DFT results

Task: estimate the HISS result for PtSeO4 in Cmcm.
Answer: theoretical E_gap 2.55 eV

Task: estimate the HSE06 result for ScAgCu2F8 in I-4, tetragonal (ε_biax = +2.4% in the (001) plane).
Answer: a 5.484 Å, c-axis length 10.20 Å, mass density 4.675 g/cc, nearest-neighbor distance averaged over all atoms 1.978 Å, d_min(Sc–first shell) 2.117 Å and maximum first-shell bond length around scandium 2.229 Å

Q: What does MS0 give for Ca2AuO2Cl in R-3m (+2% biaxial strain in the (0001) plane)?
A: The average electron effective mass is 0.55 m_e.

Q: What does SevenNet-l3i5 (machine-learned potential) give for ordered Ca3Sn0.5Si0.5O in P4/mmm, tetragonal?
A: The Voigt–Reuss–Hill shear modulus is 34.75 GPa, the modulus of elasticity (Hill average) is 87.68 GPa, the C11 is 111.0 GPa, the C12 is 32.83 GPa, the C13 is 40.60 GPa and the C33 is 101.6 GPa.

Q: What does r²SCAN give for RbLiZnTe2 in I-4m2, tetragonal?
A: The B0 is 23 GPa.

Task: estimate the rigid-ion Morse (force field) result for Mg7NiO8 in P4/mmm, tetragonal.
Answer: B0 172 GPa

Task: estimate the PBEsol result for TiPd2Co in P4/mmm, tetragonal.
Answer: average DOS within approximately ±0.2 eV of the Fermi level 0.665 states/eV per atom, mean Fermi velocity ⟨vF⟩ 2.445 10⁵ m/s, electron spin polarization in an energy window around EF -80.52 %, Voigt–Reuss–Hill shear modulus 111.1 GPa, modulus of elasticity (Hill average) 283.1 GPa and C11 308.3 GPa

Measurements on Lu3NbO7 (alloy, Fm-3m) find a band gap of 3.8 eV (absorption edge in optical transmission).
Task: estimate the r²SCAN+D3(BJ)-ATM result for Lu3NbO7 in Pnma.
Answer: theoretical E_gap 3.24 eV

Task: estimate the r²SCAN+SOC result for AgCu2Bi4 in R-3m, rhombohedral (remark: doubtful: it relaxed to a cell whose proportions differ from the given one's by over 8%).
Answer: average DOS within approximately ±0.2 eV of the Fermi level 0.469 states/eV per atom

Q: What does r²SCAN+D3(BJ) give for C9H5N in P-1, triclinic?
A: The lowest zone-center optical phonon frequency (negative if imaginary) is 26.26 cm⁻¹.

When La2WO6 (Pmn21) is measured, the volume is 15.04 Å³/atom (298 K, diffraction).
Task: estimate the PBEsol result for α-La2WO6.
Answer: volume per atom 14.8 A^3/atom

Task: estimate the HSE06 result for HfMoTa2Si4 in Pmmm, orthorhombic.
Answer: theoretical E_gap 0.00 eV

Task: estimate the mBJ result for ordered CdS0.8Se0.2 in I4/m, tetragonal (uniaxial strain ε = -2% along [001]).
Answer: onset of the high-absorption region (α ≥ 10/μm) 3.432 eV, reflectance (589 nm) 21.48 %, n(589 nm) 2.728, optical constant k at λ = 589 nm 0.002, n(193 nm) 1.749 and optical constant k at λ = 193 nm 1.752

Task: estimate the r²SCAN result for Li2NiBr5 in Cm, monoclinic (+1.6% biaxial strain parallel to (010), zero out-of-plane strain).
Answer: maximum site-projected spin moment 0.748 μB

Task: estimate the HSE06 result for HfTaGe in P4/nmm, tetragonal (at 7.5 GPa).
Answer: average DOS within approximately ±0.2 eV of the Fermi level 0.282 states/eV per atom

Task: estimate the PBEsol result for TlAt (thallium astatide) in Fm-3m, cubic.
Answer: theoretical Eg (direct) 1.297 eV

Q: What does HISS give for Cs2GeF6 in Fm-3m?
A: The theoretical E_gap is 9.94 eV.

In experiments on Ca2RuO4 (Pbca), the ordered moment is 1.3 μB (for Ru, by neutron diffraction, on a powder).
Q: What does PBEsol give for Ca2RuO4 in Cmce (at 16 GPa)?
A: The average DOS within approximately ±0.4 eV of the Fermi level is 0.400 states/eV per atom, the electron spin polarization in an energy window around EF is -5.04 % and the maximum site-projected spin moment is 0.644 μB.

Q: What does r²SCAN give for Ca8Co in Fm-3m, cubic (uniaxial strain ε = +0.75% along [110])?
A: The mass density is 1.816 g/cc, the nearest-neighbor distance averaged over all atoms is 2.979 Å, the d_min(Ca–first shell) is 2.702 Å, the maximum first-shell bond length around calcium is 3.969 Å and the avg. transverse strain εT is -0.178 %.

Task: estimate the mBEEF result for ordered CuIn0.25Ga0.25Al0.5S2 in Amm2, orthorhombic (uniaxial [100] strain of +2%, laterally clamped).
Answer: theoretical Eg (direct) 1.032 eV

Task: estimate the MN15-L result for SiCl4 in I-43m.
Answer: average electron effective mass 0.67 m_e

Task: estimate the SevenNet-0+D3(BJ) (machine-learned potential) result for TiP2O6F2 in P-3m1, trigonal.
Answer: volume per atom 13.1 A^3/atom

Task: estimate the HISS result for FePdCu2 in I-4m2, tetragonal (parallel spin alignment).
Answer: magnetic moment 0.89 μB/atom

Task: estimate the TPSS result for cubic perovskite rubidium calcium hydride (ε_biax = +2.4% in the (001) plane).
Answer: theoretical E_gap 3.66 eV

Task: estimate the LDA result for HfPtSe4 in P1, triclinic (Cm atomic arrangement with 33% mixed pairs) (remark: doubtful: it includes the strain energy of another functional's geometry).
Answer: total energy with respect to the C2/m-ordered phase 0.128 meV atom⁻¹

Task: estimate the MN12-SX result for MgCu2SiSe4 in Pmn21.
Answer: theoretical E_gap 2.24 eV

Q: What does SevenNet-l3i5 (machine-learned potential) give for MnNi6Hg in P4/mmm?
A: The ΔEf is 0.07 eV atom⁻¹.

Task: estimate the LDA result for BrF5 (bromine pentafluoride) in Cmc21, orthorhombic.
Answer: theoretical E_gap 3.88 eV

Experimentally, Cs2UO4 (I4/mmm) has a formation enthalpy of -1931 kJ/mol (298.15 K).
Task: estimate the SevenNet-l3i5 (machine-learned potential) result for Cs2UO4 (cesium uranate) in Cmmm, orthorhombic.
Answer: ΔEf -2.54 eV atom⁻¹

Q: What does SevenNet-0 (machine-learned potential) give for Ni3Pt2Ag in Cm, monoclinic?
A: The Voigt–Reuss–Hill shear modulus is 53.44 GPa, the modulus of elasticity (Hill average) is 146.7 GPa, the Poisson's ratio from the Hill-averaged bulk and shear moduli is 0.372, the longitudinal acoustic velocity (polycrystalline average) is 4.400 km s⁻¹, the polycrystalline transverse sound velocity is 1.983 km s⁻¹ and the θD from elastic constants is 278.1 K.

Q: What does r²SCAN give for MgCu2I4 in I-42m, tetragonal?
A: The ΔEf is -0.75 eV atom⁻¹.

Q: What does HSE06 give for InLiO2 in P63/mmc (on the lattice of YLiO2)?
A: The average electron effective mass is 0.32 m_e.